DFT results

[PET-OMAD-S (machine-learned potential)] Ag1 Na1 Sc2 Te4 (space group P4/mmm, no. 123): softest optical mode frequency at q = 0 (negative if unstable) = -50.87 cm-1
[LDA (VWN)] Ba2RuNbO6 (space group P4/mmm), +3% biaxial strain in the (110) plane: electronic DOS in a window of about ±0.2 eV centered on the Fermi energy = 0.437 states/eV per atom, electron spin polarization in an energy window around E_F = -2.65 %, largest local spin magnetic moment μ_spin = 0.358 μB
[HSE06@PBE] rhombohedral NaNbO₃ (space group R3c, no. 161), +1.5% strain along the [0001] axis, no transverse cell relaxation: computed E_g^dir = 4.769 eV; vs measured: unstrained NaNbO3 (Pbcm): smallest direct gap 4.45 eV (295 K, spectroscopic ellipsometry)
[PBEsol] Al2 Ba1 O6 Sn1 (space group R32, no. 155) (remark: doubtful: the gap is so narrow that the bands may be inverted): reciprocal of the direction-averaged inverse hole effective mass = 1.144 m0
[PET-OMAD-S (machine-learned potential)] S2 Sb2 Sn1 Te2, two-dimensional crystal, biaxial strain ε_∥ = -1%: softest optical mode frequency at q = 0 (negative if unstable) = 24.94 cm-1
[PBEsol] LiNa7O4 (space group C2/m): average distance from the Na site to its 2 nearest neighbors = 2.298 Å
[PBE+D3(BJ)] S1 Se1 Zr1 (space group P-3m1, no. 164), lattice fixed to that of SnSSe: softest optical mode frequency at q = 0 (negative if unstable) = 27.15 cm-1
[optB88-vdW] Lu1 Na1 Se2 (space group R-3m, no. 166): softest optical mode frequency at q = 0 (negative if unstable) = 106.3 cm-1
[r²SCAN] ordered Si₁.₅Ge₀.₅C (space group Cm, no. 8), (001) plane strained biaxially by +1.5%, remaining dimensions unchanged: electronic DOS in a window of about ±0.4 eV centered on the Fermi energy = 0.101 states/eV per atom, half-trace of the in-plane stress tensor (compression negative) = 4.377 GPa
[LDA] CuW (space group P4/mmm): electronic DOS in a window of about ±0.2 eV centered on the Fermi energy = 0.719 states/eV per atom, ⟨v_F⟩ = 5.469 10⁵ m/s
[TPSS] MgZn2In2O6 (space group R3m): reciprocal of the direction-averaged inverse hole effective mass = 1.268 m0
[PBEsol] L11 NiCu: electronic DOS in a window of about ±0.2 eV centered on the Fermi energy = 0.852 states/eV per atom, ⟨v_F⟩ = 3.478 10⁵ m/s
[MACE-MPA-0+D3(BJ) (machine-learned potential)] As1 B2 Sb1 (space group P-4m2, no. 115), -1% biaxial strain parallel to (001): softest optical mode frequency at q = 0 (negative if unstable) = 129.3 cm-1
[PET-MAD-S 1.6 (machine-learned potential)] Al3 As1 P2 (space group P3m1, no. 156), (10-10) plane strained biaxially by +2.25%, remaining dimensions unchanged (remark: without LO-TO splitting): highest-frequency Γ mode without LO–TO splitting = 416 cm-1
[r²SCAN] Ag1 Ga2 Li1 (space group Fm-3m, no. 225) (remark: doubtful): ⟨v_F⟩ = 12.13 10⁵ m/s
[MACE-MPA-0 (machine-learned potential)] HfTiN2 (space group P4/mmm): softest optical mode frequency at q = 0 (negative if unstable) = 140.2 cm-1
[PBEsol] Se4 V1 Zr1 (space group Pc, no. 7), (001) plane strained biaxially by -3.6%, remaining dimensions unchanged: ⟨d_NN⟩ = 2.479 Å, shortest Se–neighbor distance in the first coordination shell = 2.375 Å, distance from selenium to the furthest atom in its first coordination sphere = 2.697 Å
[PBE] Al2 C3 Ti5 (space group R-3m, no. 166), +1% uniaxial strain parallel to [1-100]: electronic DOS in a window of about ±0.2 eV centered on the Fermi energy = 0.305 states/eV per atom
[PBEsol] ordered Cd₀.₂₅Hg₀.₅Zn₀.₂₅Te (space group Pmm2, no. 25): lattice parameter a = 4.522 Å, lattice parameter b = 9.075 Å, length of lattice vector c = 6.404 Å, theoretical density = 6.884 g cm⁻³, ⟨d_NN⟩ = 2.728 Å
[r²SCAN] ordered Sn₀.₅Si₀.₅O₂ (space group P-3m1, no. 164): computed E_g^dir = 2.217 eV
[PBE+D3(BJ)] SnMoS2Se2 (space group P3m1), +1.6% biaxial strain in the (0001) plane, other dimensions held: electronic DOS in a window of about ±0.2 eV centered on the Fermi energy = 0.217 states/eV per atom, strain energy = 5.347 meV per atom, half-trace of the in-plane stress tensor (compression negative) = 2.689 GPa
[GW (G0W0 from PBE)] Al2 In1 O6 Sc1 (space group Imm2, no. 44): computed band gap = 4.1 eV
[HSE06] MgGeN2 (space group P3m1), -1.6% uniaxial strain along [0001]: computed E_g^dir = 1.207 eV; vs measured: MgGeN2 (Pna21): band gap 4.28 eV (film, optical transmittance)
[LAK] HfZrN2 (space group P4/mmm), -2% uniaxial strain along [100]: volume per atom = 12 Å³ per atom
[PBE] hexagonal close-packed Ti: volume per atom = 17 Å³ per atom; vs measured: volume 17.66 Å³/atom (diffraction)
[r²SCAN] ordered GeS₀.₅Se₁.₅ (space group C2, no. 5), +1.6% strain along the [001] axis, no transverse cell relaxation: strain energy = 0.877 meV per atom, longitudinal stress in uniaxial tension (+) or compression (−) = 0.636 GPa
[GW (G0W0 from PBE)] Al1 H6 La1 (space group R-3m, no. 166), +0.5% biaxial strain parallel to (0001): computed E_g^dir = 4.623 eV
[PBE] ScGe2NbO8 (space group I-4), +2% uniaxial strain along [001]: computed band gap = 3.0 eV
[PBE] BaAu2 (space group P6/mmm): ⟨v_F⟩ = 6.986 10⁵ m/s
[r2SCAN+rVV10] Bi1 Sb3 Se1 Te5 (space group Cm, no. 8) (remark: doubtful: it includes the strain energy of another functional's geometry): E_f = -0.2 eV atom⁻¹
[LDA] Br2 Cl1 In3 (space group P-6m2, no. 187): E_f = -0.8 eV atom⁻¹
[PBE0] GaAlN2 (space group P3m1), +2% uniaxial strain along [0001]: computed E_g^dir = 4.732 eV